Simulation summary

Calculations on InAl2N3 (space group P3m1) (on the lattice of GaAl2N3) with PBEsol yield an orientationally averaged electronic relative permittivity ε_r,∞ of 5.435.
Calculations on cubic GeNi4O8Ti (space group F-43m, cubic) with PBE+U yield a lattice parameter a of 8.365 Å.
Calculations on MnCl2 (space group C2/m) with LDA yield a max. atomic spin moment m_s of 4.259 Bohr magnetons.
Calculations on rhombohedral Al3GaInN5 (space group R3m, rhombohedral) (under biaxial strain of +1% in the (0001) plane) with PBE yield an out-of-plane strain ε_⊥ for the (0001) orientation of -0.404 %.
Calculations on tetragonal CoEr2Fe3Si4 (space group P-4m2, tetragonal) with PBE yield a V/N of 14.6 Å³ per atom.
Calculations on trigonal MoS3SeTi (space group P3m1, trigonal) with LDA yield a V/N of 17.8 Å³ per atom.
Calculations on Hf3Ge2 (space group P4/mbm) with r2SCAN+SOC yield a DOS near E_F (about ±0.2 eV) of 0.599 states/eV per atom.
With r2SCAN, we obtain for monoclinic H6HfPb (space group C2/m, monoclinic) (lattice parameters set to CaHfH6 values) a DOS near E_F (about ±0.2 eV) of 0.073 states/eV per atom.
Calculations on trigonal Hf3S4Se2 (space group P-3m1, trigonal) (shear strain of +0.75% between the [0001] and [1-100] directions) with PBE+D3(BJ) (remark: doubtful: the gap is so narrow that the bands may be crossed or inverted) yield a calculated bandgap energy of 0.07 eV.
With MACE-MPA-0 (machine-learned potential), we obtain for cubic Na3Sb (space group Fm-3m) a V/N of 26.3 Å³ per atom. As measured, Na3Sb (P63/mmc) has a volume of 29.48 Å³/atom (diffraction).
With HSE06@PBE, we obtain for Y3AlO6 (space group Cm) (-1.2% biaxial strain in the (001) plane) a calculated bandgap energy of 5.65 eV.
Calculations on Sb2RuCoO6 (space group P4mm) (at 1 GPa) with rev-vdW-DF2 yield a DOS near E_F (about ±0.2 eV) of 0.549 states/eV per atom, a spin polarisation of the electronic states near the Fermi level of -35.37 % and a max. atomic spin moment m_s of 2.022 Bohr magnetons.
With r2SCAN, we obtain for rhombohedral NbSi2Ta (space group R-3m, rhombohedral) (20 GPa) a DOS near E_F (about ±0.2 eV) of 0.539 states/eV per atom.
Calculations on cubic Bi3La4Sb (space group Pm-3m, cubic) with PET-MAD-S 1.6 (machine-learned potential) yield a wavenumber of the lowest-lying optical phonon at the Brillouin zone centre (negative if imaginary) of 42.74 cm^-1.
Calculations on w-BN with MACE-MPA-0+D3(BJ) (machine-learned potential) yield a C44 of 267.6 GPa.
With EAM (force field), we obtain for MgAg (space group R-3m) (-3% biaxial strain in the (0001) plane) (remark: doubtful: it relaxed to a cell whose proportions differ from the given one's by over 8%) a V/N of 18.7 Å³ per atom. Measurements on unstrained MgAg (Pm-3m) find a volume of 18.16 Å³/atom (diffraction).
With PBEsol, we obtain for RuB2 (space group Pmmn) a DOS near E_F (about ±0.4 eV) of 0.248 states/eV per atom.
With revTPSS, we obtain for Ta3NbC4 (space group Cmmm) (-3% uniaxial strain along [010]) a DOS near E_F (about ±0.2 eV) of 0.324 states/eV per atom.
Calculations on tetragonal Ba2O6SnZr (space group P4/mmm, tetragonal) (under biaxial strain of +0.5% in the (001) plane) with PBEsol (remark: without LO-TO splitting) yield a highest phonon wavenumber at q = 0 (without LO–TO splitting) of 713 cm^-1.
Calculations on rhombohedral LiMoN2 (space group R3m, rhombohedral) (under biaxial strain of +2% in the (10-10) plane) with PBE yield a lattice parameter a of 2.899 Å, a c-axis length of 16.33 Å, a mass per unit volume of 5.415 g cm⁻³, an average distance from each atom to its closest neighbor of 2.094 Å, a shortest center-to-vertex distance in the N coordination polyhedron of 2.072 Å and a longest N–X distance (X = first-shell neighbor) of 2.451 Å. Experiment gives unstrained LiMoN2 (R3m) a = 2.867, c = 15.801 Å (powder, neutron diffraction).
Calculations on 2H-GaSb with MACE-MPA-0 (machine-learned potential) (remark: without LO-TO splitting) yield a highest phonon wavenumber at q = 0 (without LO–TO splitting) of 203 cm^-1. In the lab, GaSb (zinc blende, F-43m) shows a highest zone-centre phonon of 225.6 cm⁻¹ (Raman scattering).
With PBE, we obtain for trigonal AlIn5N6 (space group P3m1, trigonal) (remark: doubtful: the gap is so narrow that the bands may be crossed or inverted) a calculated bandgap energy of 0.08 eV.
Calculations on bcc V (under biaxial strain of +1% in the (110) plane) with EAM (force field) yield a V/N of 14.0 Å³ per atom. In the lab, unstrained V (Im-3m) shows a volume of 13.86 Å³/atom (diffraction).
With PBE, we obtain for L12 TaIr3 (space group Pm-3m) a C44 of 254.2 GPa, a ν (Hill average) of 0.233, a longitudinal sound speed in the polycrystalline material of 5.392 km s⁻¹, a speed of sound (shear waves, polycrystal) of 3.180 km s⁻¹ and a Debye temperature Θ_D from the average sound velocity of 424.5 K.
With PBEsol, we obtain for a two-dimensional crystal of BiS3Sb (uniaxially strained in-plane by -1.5%, normal to a shortest lattice vector) a total energy per atom referenced to zero strain of 1.394 meV/atom and an in-plane uniaxial stress (+ tensile, − compressive) of -1.076 N/m.
With PBE, we obtain for MoMn2Al8 (space group C2/m) a magnetic moment per atom of 0.26 Bohr magnetons per atom.
With LDA, we obtain for tetragonal CoMnScV (space group P4mm, tetragonal) (remark: doubtful) a DOS near E_F (about ±0.2 eV) of 0.455 states/eV per atom.
Calculations on TiTaSi2 (space group P4/mmm) with PBEsol yield a formation energy of -0.30 eV atom⁻¹.
Calculations on zinc blende GeSi with AM05 yield an energy per atom referenced to the Cm structure of 5.99 meV/atom.
Calculations on tetragonal Ag3Co3Fe2 (space group P4mm, tetragonal) with PBE (remark: doubtful) yield a spin polarisation of the electronic states near the Fermi level of -50.84 %.
With PBE, we obtain for hexagonal AlC2W3 (space group P63/mmc, hexagonal) (remark: without LO-TO splitting) a highest phonon wavenumber at q = 0 (without LO–TO splitting) of 640 cm^-1.
Calculations on orthorhombic B3P2Sb (space group Imm2, orthorhombic) with PBE yield a V/N of 13.7 Å³ per atom.